Calculations on orthorhombic lanthanum sesquisulfide (space group Pnma, no. 62) with r²SCAN+rVV10 yield an electron effective mass along [010] of 0.51 mₑ, a conduction-band effective mass along c of 0.62 mₑ and an electron mass parallel to the a-axis of 0.78 mₑ. Calculations on cubic BYNO (space group Pn-3, no. 201) with HSE yield a calculated Eg of 4.50 eV. Experimentally, Ba2YNbO6 (Fm-3m) has a band gap of 3.8 eV (powder, diffuse reflectance). Calculations on tetragonal Br2NdO2Pr (space group P4mm, no. 99) with r²SCAN+rVV10 yield an average volume per atom of 20.5 A^3/atom. With r²SCAN, we obtain for tetragonal Al9HfY2 (space group P4/mmm, no. 123) an electronic density of states at the Fermi level N(EF) of 0.24 per eV per atom. With r²SCAN, we obtain for CsLiN2H4S2O6 (space group P-1) a convex hull distance ΔE_hull of 73 meV/atom, a cohesive energy per atom of 4.00 eV/atom and a calculated density of 2.71 g/cm^3. Calculations on orthorhombic F9O6Sb7 (space group Aem2, no. 39) with r²SCAN+rVV10 yield an average volume per atom of 16.3 A^3/atom. With r²SCAN, we obtain for rhombohedral Co3Fe4 (space group R3m, no. 160) a magnetization of 2.42 T and a spin polarization at the Fermi level of -39 %. With r²SCAN+rVV10, we obtain for triclinic C3H4LiN7O (space group P-1, no. 2) a pressure coefficient of the band gap dE_g/dP of 10.0 meV/GPa, a calculated slope of Eg versus the natural logarithm of volume of -0.24 eV, a calculated V(∂Eg^dir/∂V) of 0.18 eV and an inverse volume compressibility of 23.8 GPa. With HSE, we obtain for cubic AgLiPo (space group F-43m, no. 216) a calculated Eg of 0.46 eV. With r²SCAN, we obtain for tetragonal Ge4La2Pt3Ru (space group P-4m2, no. 115) an unscreened Drude plasma energy of 3.76 eV, a minimum principal-axis bare plasma energy ħω_p,min of 1.45 eV, a lowest plasmon energy of 13.89 eV, a solar energy absorption of an opaque layer of 45 %, a T_lum (film thickness 10 nm) of 27 % and a width of the hyperbolic region of 0.00 eV. Calculations on GdNi12B6 (space group R-3m) with r²SCAN yield a ⟨V_Bader⟩(Gd) of 16.4 Å3, a ⟨V_Bader⟩(Ni) of 10.4 Å3 and a ⟨V_Bader⟩(B) of 7.8 Å3. Calculations on tetragonal BaCu2Ge2 (space group P4/nmm, no. 129) with r²SCAN yield an occupation n_4p per Ge atom of 3.4 and an EF-referenced center of mass of the occupied Ge 4p partial DOS of -2.50 eV. Calculations on monoclinic BrNTl (space group P21/c, no. 14) with r²SCAN+rVV10 yield an average volume per atom of 32.8 A^3/atom. With HSE, we obtain for monoclinic BaBi2LaS6 (space group P21/c, no. 14) a calculated direct gap Eg^dir of 1.92 eV, a calculated energy gap including spin-orbit interaction of 1.01 eV and a calculated direct gap Eg,dir with spin-orbit coupling included of 1.55 eV. Calculations on tetragonal Au6CrMg (space group P4/mmm, no. 123) with r²SCAN yield a calculated Eg of 0.00 eV. With r²SCAN, we obtain for rhombohedral Ge2Ru3V2 (space group R3m, no. 160) a ΔEf of -0.41 eV/atom.